Computed values

[HSE] vanadium silicide VSi (P213, no. 198): ΔHf = -0.52 eV per atom
[r2SCAN+D3(BJ)] Mg2Ga2Se5 (P-3m1) (remark: without LO-TO splitting): highest Γ-point phonon frequency = 341 1/cm
[r²SCAN] Re3SnGe2 (P6/mmm), on the lattice of Mn3SnGe2: DOS within ~0.2 eV of EF = 0.673 states/eV per atom
[HSE] B1 barium monoxide: a-axis length = 5.529 Å, density = 6.027 g/cm3, average nearest-neighbor distance = 2.764 Å, min. O–1NN distance = 2.764 Å, longest O bond length in the first coordination shell = 2.764 Å; vs experimental value: a = 5.53 Å (rock salt), density 6.09 g/cm³ (halite, calculated from molar volume)
[DD-r2SCANH] GeHfN2O (Cm, no. 8): calculated Eg (direct) = 4.613 eV
[r²SCAN] Mg4PbSeTe4 (I4/mmm, no. 139), under 6 GPa pressure: mean atomic volume = 24.5 Å3/atom
[DFT-LDA] Zr2BC (Amm2, no. 38): DOS within ~0.2 eV of EF = 0.467 states/eV per atom, ⟨vF⟩ = 3.942 10⁵ m/s
[PET-MAD-S 1.6 (machine-learned potential)] BaSr5Mg2Ag4 (I4/mmm): Voigt–Reuss–Hill shear modulus = 13.44 GPa, E_VRH = 34.69 GPa, highest zone-center phonon frequency of the computed cell = 170.2 1/cm, formation energy referenced to the P4/mmm phases of Ba3MgAg2 and Sr3MgAg2 = 0.618 meV atom⁻¹, Poisson's ratio (Voigt–Reuss–Hill average) = 0.291, longitudinal wave speed cL in a polycrystal = 3.178 km/s
[GGA-PBEsol] Cu8Co intermetallic (I4/mmm, no. 139) (remark: without LO-TO splitting): highest Γ-point phonon frequency = 244 1/cm
[GGA-PBEsol] AlGa2PSb2 (I-4m2, no. 119) (remark: without LO-TO splitting): highest Γ-point phonon frequency = 292 1/cm
[HSE] CdPb5S5Se (P3m1, no. 156), uniaxially strained by +2% along [0001]: a-axis length = 4.161 Å, lattice constant c = 20.90 Å, density = 7.351 g/cm3, average nearest-neighbor distance = 2.900 Å, min. S–1NN distance = 2.741 Å, longest S bond length in the first coordination shell = 3.069 Å
[r²SCAN] Ca4SeSF4 (Cmmm, no. 65): CBM effective mass = 0.66 m_e
[BEEF-vdW] CdI2-type silicon(IV) sulfide (P-3m1, no. 164), (0001) in-plane biaxial strain of +3%, no out-of-plane cell relaxation: frequency of the lowest Γ-point optical mode (negative values denote imaginary frequencies) = 220.3 1/cm
[DFT-LDA] ZrS2 (R-3m), +1% biaxial strain in the (0001) plane: calculated Eg (direct) = 1.133 eV
[DFT-LDA] Ag2ZnTiTe4 (I-4): ΔHf = -0.25 eV per atom
[optB88-vdW] Ga7N3Sb4 (R3, no. 146): DOS within ~0.4 eV of EF = 0.197 states/eV per atom
[HSE] potassium chloride KCl2 (I4/mmm, no. 139): calculated E_gap = 3.75 eV
[GGA-PBEsol] SrMg2Lu (P4/mmm) (remark: without LO-TO splitting): highest Γ-point phonon frequency = 198 1/cm
[GGA-PBEsol] Ni2AuSn2 intermetallic (P3m1, no. 156), under 3 GPa pressure (remark: without LO-TO splitting): highest Γ-point phonon frequency = 251 1/cm
[PET-OMat-S (machine-learned potential)] VGeO4 (I-4, no. 82), uniaxially strained by -3% along [001]: frequency of the lowest Γ-point optical mode (negative values denote imaginary frequencies) = 119.8 1/cm
[r2SCAN+rVV10] ZrWIr6 (P4/mmm): mean atomic volume = 14.9 Å3/atom
[MACE-MPA-0 (machine-learned potential)] CaNi2PtAl2 (Cmmm): mean atomic volume = 16.2 Å3/atom
[r²SCAN] gallium orthoniobate (GaNbO4) (C2/m, no. 12), (001)-plane biaxial strain: +0.75%: mean atomic volume = 12.6 Å3/atom; vs experimental value: unstrained GaNbO4 (C2): volume 12.59 Å³/atom (diffraction)
[MS-B86bl] Ga2InAsP2 (I-4m2, no. 119): ΔHf = -0.30 eV per atom